First-principles data

When Na2Ni3O5 in P-1 is calculated with r2SCAN+U, the bulk modulus is 144 GPa.

When Mg3Fe8Al in P3m1 is calculated with r2SCAN meta-GGA, the bulk modulus is 100 GPa.

Experiment gives Mg2GeO4 (Pnma) a bulk modulus of 124.6 GPa (powder, synchrotron XRD in a diamond-anvil cell). We ran r2SCAN meta-GGA on Mg2GeO4 in P-3m1 and found that its bulk modulus is 120 GPa.

When La2IrCu in P21/m is calculated with r2SCAN meta-GGA, the bulk modulus is 69 GPa.